compound & symmetry & case & theory & remark & result & experiment \\
\hline
Ge$_{3}$C & R3m & - & LDA & - & mean atomic volume 16.7 A^3/atom & - \\
Zr$_{2}$Ni$_{2}$Sn & Cmmm & - & PET-OMat-S (machine-learned potential) & - & mean atomic volume 17.7 A^3/atom & Zr2Ni2Sn (P4/mbm): volume = 17.05 Å³/atom (diffraction) \\
MgCd$_{2}$ZnTe$_{4}$ & R3m & - & GGA-PBEsol & - & average electron effective mass 0.08 m_0 & - \\
Mn$_{6}$Ga$_{2}$SnSi$_{3}$ & Cmmm & - & MACE-MPA-0 (machine-learned potential) & - & mean atomic volume 13.1 A^3/atom & - \\
rock-salt SrO & Fm-3m & +1.6% biaxial strain in the (001) plane & r²SCAN & without LO-TO splitting & highest optical phonon frequency at Γ 237 1/cm & unstrained SrO (Fm-3m): highest zone-centre phonon = 224 cm⁻¹ \\
K4SiCN4 & C2/m & - & PET-OMat-S (machine-learned potential) & doubtful: the cell and its end members may not have kept one structure & ΔE$_{mix}$ vs. C2/m K$_{2}$CN$_{2}$ and C2/m K$_{2}$SiN$_{2}$ 22.97 meV/atom & - \\
PbZn$_{4}$SSe$_{4}$ & R3m & lattice fixed to that of CdZn$_{4}$SSe$_{4}$ & HSE & - & theoretical E$_{g}$ (direct) 1.933 eV & - \\
MgPt$_{2}$In & Cmcm & - & WC & - & mean atomic volume 16.7 A^3/atom & - \\